DFT results

formula	symmetry	system	method	remark	result	observed
Al5Cu2Co2Ir	C2/m, No. 12	substitutional silicon on the aluminum site (Si_Al) (next to 3 Al, 3 Co, 3 Cu and 2 Ir), 1 in 15	DFT (PBEsol)	-	substitution energy -0.23 eV	-
(100)-oriented NiYGe3 surface	Cmmm, No. 65	8.1 Å film	HSE06 hybrid DFT	-	calculated band gap 0.00 eV	bulk NiYGe3 (Cmmm): band gap 0 eV (a metal, no gap)
(110)-oriented Au4NiY5 surface	P4/mmm, No. 123	5.0 Å film	DFT-LDA	-	work function 2.77 eV	-
Ta4Nb3	R-3m	(0001) surface, 13.2 Å film	r²SCAN+SOC	-	surface energy 2.89 J/m2	-
(11-20)-oriented FeLa surface	R-3m, No. 166	5.9 Å film	DFT (PBEsol)	-	surface energy 1.24 J/m2	-
Al7Cr	Fm-3m, No. 225	neutral aluminum vacancy (V_Al) (next to 10 Al and 2 Cr), 32-atom cell	HSE06 hybrid DFT	-	density of states within about 0.4 eV of the Fermi level 0.325 states/eV per atom; spin polarisation near the Fermi level 14.14 %; largest spin moment on one atom 3.708 μB	-
ordered In0.5Al0.5S	C2/m, No. 12	substitutional iodine on the sulfur site (I_S) (2-fold site), 1 in 16	rMS-RPBEl	-	density of states within about 0.4 eV of the Fermi level 0.057 states/eV per atom	-
PtSnTaS6	Cm, No. 8	-	SOGGA	doubtful: it includes the strain energy of another functional's geometry	energy of formation -0.57 eV/atom	-
ZnSr2SeO6	Fm-3m, No. 225	-	BEEF-vdW	-	energy of formation -1.82 eV/atom	-
(11-20)-oriented GaRhCaSr surface	R3m, No. 160	10.6 Å film	HSE06 hybrid DFT	-	work function 2.97 eV	-
Fr3HF2	P-3m1, No. 164	-	HSE06 hybrid DFT	-	lattice constant a 4.453 Å; lattice constant c 10.97 Å; density 6.240 g/cm³; mean distance to the nearest neighbour 3.137 Å; mean distance from F to its 6 nearest neighbours 3.120 Å	-
TaTiSi	P4/nmm, No. 129	-	DFT (PBEsol)	without LO-TO splitting	top optical phonon 429 cm-1	-
(10-10)-oriented Sc3AsS2 surface	P-3m1, No. 164	12.9 Å film	r2SCAN meta-GGA	-	surface energy 1.28 J/m2	-
AgBaSi	-	slab model of the (11-20) surface, about 11 Å thick (on the ordered crystal's own axes), with Au for the outermost Ag	HSE06 hybrid DFT	-	work function 3.25 eV	-
Al5CoHf	P4/mmm, No. 123	neutral hafnium vacancy (V_Hf), 28-atom cell, from the pure elements	r2SCAN meta-GGA	-	defect formation energy 1.77 eV	-
LaH2I	R-3m, No. 166	-	rVV10	-	elastic constant C13 11.03 GPa; elastic constant C33 46.65 GPa; elastic constant C44 10.32 GPa; Poisson's ratio (Hill average) 0.255	-
ordered Nb2WSi0.5Ge1.5	Amm2, No. 38	-	DFT (PBEsol)	-	volume 15.7 Å³/atom	-
(110)-oriented full-Heusler Co2CrGe surface	-	4.0 Å film	BEEF-vdW	-	density of states within about 0.2 eV of the Fermi level 1.182 states/eV per atom; spin polarisation near the Fermi level 44.09 %; largest spin moment on one atom 2.443 μB	-
GaPt2Si	P21/m, No. 11	neutral gallium on the silicon site (Ga_Si), 32-atom cell	rev-vdW-DF2	-	density of states within about 0.4 eV of the Fermi level 0.246 states/eV per atom	-
Cu4AuGd	F-43m, No. 216	neutral gold vacancy (V_Au), 24-atom cell, from the pure elements	HSE06 hybrid DFT	doubtful: it includes the strain energy of another functional's geometry	defect formation energy 2.19 eV	-
(11-20)-oriented NiCo2Ir surface	P-6m2, No. 187	5.2 Å film	r²SCAN+rVV10	-	work function 4.72 eV	-
SnCuPd2	P4/mmm, No. 123	neutral tin on the copper site (Sn_Cu), 32-atom cell, from the pure elements	HSE06 hybrid DFT	doubtful: it includes the strain energy of another functional's geometry	defect formation energy 0.82 eV	-
(101)-oriented Ta2La2O5Se2 surface	I4/mmm, No. 139	12.0 Å film	SOGGA	-	work function 2.35 eV	-
Au2InSn	Pmmn	(100) surface, 8.5 Å film	DFT (PBEsol)	-	surface energy 0.84 J/m2	-
BaAl2Te4	P4/nbm	(101) surface, 10.5 Å film	r2SCAN meta-GGA	doubtful: the cells may differ in a second way, such as a distortion that only some of them made, so their differences needn't come from the stated change	electron affinity 3.46 eV	-
Ga4Fe4Y3	I-42m, No. 121	neutral yttrium vacancy (V_Y), 33-atom cell	r2SCAN meta-GGA	-	mean outward shift of the defect site's first shell of neighbours -0.087 Å; largest shift of a host atom 0.903 Å	-
FrLiZnPo2	I-4m2	(100) surface, 6.8 Å film	r²SCAN+D3(BJ)-ATM	-	ionization energy 4.03 eV	-
(10-10)-oriented Sn2Ga3AgCa3 surface	P-62m, No. 189	12.5 Å film	MACE-MPA-0 (machine-learned potential)	-	surface energy 0.68 J/m2	-
Sn5Mg3O8	P4mm, No. 99	-	r²SCAN+rVV10	-	energy of formation -1.80 eV/atom	-
(110)-oriented ZnCu2Au surface	Pmm2, No. 25	6.5 Å film	DFT (PBEsol)	-	surface energy 1.22 J/m2	-
D022 tantalum trialuminide	-	substitutional zinc on the tantalum site (Zn_Ta), 1 in 9	HSE06 hybrid DFT	-	density of states within about 0.4 eV of the Fermi level 0.169 states/eV per atom	-
ordered MgGeS1.5Te1.5	Cm, No. 8	-	DFT (PBEsol)	-	energy of formation -0.40 eV/atom	-